Task: estimate the LDA result for a neutral vacancy on the silicon sublattice (V_Si) (site 1 of 4) in Si4CGe3 (space group R3m, rhombohedral) (32-atom supercell).
Answer: DOS within ~0.4 eV of EF 0.209 states/eV per atom

Q: What does HSE06 give for BaPbZr2O6 (space group Pmm2, orthorhombic)?
A: The calculated bandgap is 4.88 eV.

Task: estimate the PBEsol result for the hafnium silicate (110) surface (space group F-43m, cubic) (t_film = 8.7 Å).
Answer: surface energy per unit area 1.60 J m-2

Q: What does PBE give for ordered Ga0.5Al0.5 (space group Pm, monoclinic)?
A: The DOS within ~0.4 eV of EF is 0.374 states/eV per atom.

Task: estimate the PET-MAD-S 1.6 (machine-learned potential) result for Sc2In (space group P6_3/mmc, hexagonal).
Answer: mean atomic volume 23.1 A^3/atom

Q: What does r2SCAN+D3(BJ) give for an isolated sheet of ordered GaTe0.5Se0.5 (space group P-3m1, trigonal) (3L) (remark: doubtful)?
A: The valence band maximum below the vacuum level is 5.10 eV.

Task: estimate the PBE+D3(BJ) result for an isolated sheet of antimony triselenide (space group Pnma, orthorhombic) (1L nanosheet).
Answer: valence band maximum below the vacuum level 5.17 eV
In the lab, Sb2Se3 (orthorhombic, Pbnm setting, Pnma) shows an ionisation energy of 5.13 eV ((100) face, XPS valence band edge and secondary electron cut-off).

Q: What does MACE-MPA-0 (machine-learned potential) give for a neutral vacancy on the lithium sublattice (V_Li) (site 2 of 6) in Li11Mg (space group P-6m2, hexagonal) (supercell size: 48 atoms, chemical potential limit: Li-rich)?
A: The defect formation energy is 0.55 eV.

Q: What does LAK give for ScFeCl6 (space group R3, rhombohedral)?
A: The total magnetic moment per atom is 0.62 Bohr magnetons per atom.

Q: What does r2SCAN+D3(BJ) give for an isolated sheet of 1T-titanium diselenide (1L nanosheet)?
A: The DOS within ~0.2 eV of EF is 0.267 states/eV per atom.

Q: What does MEAM (force field) give for the hcp nickel (0001) surface (t_film = 8.2 Å)?
A: The surface energy per unit area is 1.60 J m-2.
Experiment gives Ni (fcc, Fm-3m) a mean surface energy of 2.27 J/m² (best value, extrapolated to 0 K).

Task: estimate the PBE result for the Sc5InN6 (100) surface (space group C2/m, monoclinic) (t_film = 9.5 Å).
Answer: valence band maximum below the vacuum level 3.12 eV

Q: What does r2SCAN+D3(BJ) give for an iron atom occupying a gallium lattice site (Fe_Ga) (site 1 of 2) in ordered In0.5Ga0.5Se (space group P3m1, trigonal) (substituted fraction x = 1/8) (remark: doubtful)?
A: The substitutional energy is 1.56 eV.

Task: estimate the PBEsol result for a carbon atom occupying a nitrogen lattice site (C_N) (site 2 of 4) in ordered Ta0.5Nb0.5N (space group Pmm2, orthorhombic) (substituted fraction x = 1/12).
Answer: a 2.939 Å, length of lattice vector b 8.579 Å, c lattice constant 5.087 Å, average of the 6 shortest interatomic distances from the doping site 2.217 Å and relative change in mean atomic volume 0.356 %

Q: What does LDA give for the beta-molybdenum monoboride (001) surface (t_film = 9.2 Å)?
A: The WF is 4.45 eV.

Q: What does PBE give for a neutral vacancy on the gallium sublattice (V_Ga) in zinc-blende gallium nitride (32-atom supercell)?
A: The average outward relaxation of the first-neighbor shell around the defect is 0.199 Å and the maximum host-atom displacement is 0.199 Å.

Task: estimate the HSE06@PBE result for the auric oxide (010) surface (space group Fdd2, orthorhombic) (t_film = 13.0 Å) (remark: doubtful: the step to a band edge, which was taken from another method's bands, may not hold here).
Answer: valence band maximum below the vacuum level 7.53 eV

Q: What does PBEsol give for the HfSe (11-20) surface (space group P-6m2, hexagonal) (t_film = 7.0 Å)?
A: The EA is 3.70 eV.

Task: estimate the LAK result for Sb substituting for Te (site 3 of 5) in Mg2BeCd2Te5 (space group Cm) (1 in 15) (remark: doubtful: it includes the strain energy of another functional's geometry).
Answer: substitutional energy 2.34 eV

Q: What does PBEsol give for MgZn4S5 (space group I-4)?
A: The a is 8.559 Å, the c lattice constant is 5.421 Å, the density is 3.731 g/cm3, the mean distance to the closest neighbouring atom is 2.333 Å and the shortest interatomic distance d_min is 2.322 Å.

Task: estimate the PBE result for a gallium atom occupying a silicon lattice site (Ga_Si) in GeSiN2O (space group Cm, monoclinic) (25% Ga doping) (remark: doubtful).
Answer: calculated largest eigenvalue gap in the neighborhood of the Fermi level 2.896 eV

Task: estimate the PBEsol result for a germanium atom occupying a gallium lattice site (Ge_Ga) in GaAlO3 (space group R32, rhombohedral) (12.5% Ge doping).
Answer: total spin magnetic moment of the cell 0.925 Bohr magnetons and maximum local spin moment 0.309 Bohr magnetons

Task: estimate the PBEsol result for the (111) surface of L12 MnNi3 (space group Pm-3m) (6.2 Å film).
Answer: total magnetic moment per atom 1.34 Bohr magnetons per atom

Q: What does r²SCAN give for neutral nitrogen at an interstitial site (N_i) in ordered Zr0.5Ti0.5Si (space group Pmn2_1, orthorhombic) (32-atom supercell)?
A: The DOS within ~0.4 eV of EF is 0.346 states/eV per atom.